Simulation summary

DFT-LDA predicts that ordered MoSe0.5Te1.5 (space group No. 156) (+1.6% uniaxial strain along [0001], other dimensions held) has a theoretical smallest direct gap of 0.839 eV.
GFN1-xTB (tight binding) predicts that ordered MoS0.25Se1.5Te0.25 (space group No. 6) (+3% uniaxial strain along [010]) (remark: doubtful: it relaxed to a cell whose proportions differ from the given one's by over 8%) has a theoretical smallest direct gap of 0.992 eV.
DFT-LDA gives SnSi11 (space group C2) a theoretical smallest direct gap of 0.498 eV.
DFT (PBEsol) gives a nanosheet of HgGeSe2 (remark: doubtful: the gap is so narrow that the bands may be crossed or inverted) a theoretical smallest direct gap of 0.237 eV.
HSE06 hybrid DFT predicts that Ti2PbCaO6 (space group No. 99) has a theoretical smallest direct gap of 3.858 eV.
HSE06@PBE gives Al3Ga2YN6 (space group No. 156) (+1% biaxial strain in the (11-20) plane) a theoretical smallest direct gap of 3.182 eV.
LAK gives 1T-SnSSe a theoretical smallest direct gap of 2.054 eV.
Experiment gives unstrained NbPb2ScO6 (alloy, Pm-3m) a band gap of 3.2 eV (optical absorption edge). B3LYP predicts that NbPb2ScO6 (space group No. 25) (-4.5% biaxial strain in the (010) plane, other dimensions held) has a theoretical smallest direct gap of 3.941 eV.
r2SCAN meta-GGA gives Sn3CdO4 (space group No. 99) a theoretical smallest direct gap of 1.419 eV.
HSE06@PBE gives a nanosheet of ordered Sn0.5Ge0.5Se0.5Te0.5 (-1.6% uniaxial strain along a shortest lattice vector) a theoretical smallest direct gap of 1.075 eV.
GLLB-SC predicts that a sheet of HfS2 has a theoretical smallest direct gap of 3.348 eV.
HSE06 hybrid DFT gives SnWO5 (space group Pm) (+1.6% biaxial strain in the (001) plane) a theoretical smallest direct gap of 2.265 eV.
DFT (PBEsol) predicts that a nanosheet of Mo2ZrO8 (+1.6% uniaxial strain in its plane, at right angles to a shortest lattice vector) has a theoretical smallest direct gap of 3.346 eV.
GLLB-SC gives CdCs2S2O6 (space group No. 166) a theoretical smallest direct gap of 5.984 eV.
DFT-LDA predicts that K3CO3F (space group No. 167) (-2% biaxial strain in the (10-10) plane) has a theoretical smallest direct gap of 3.669 eV.
Measurements on unstrained Ru2Si3 (tetragonal, P-4c2) find a band gap of 0.44 eV (high-temperature phase, above 1200 K, high-temperature resistivity). HSE06@PBE gives tetragonal Ru2Si3 (-4.5% uniaxial strain along [001], other dimensions held) a theoretical smallest direct gap of 0.669 eV.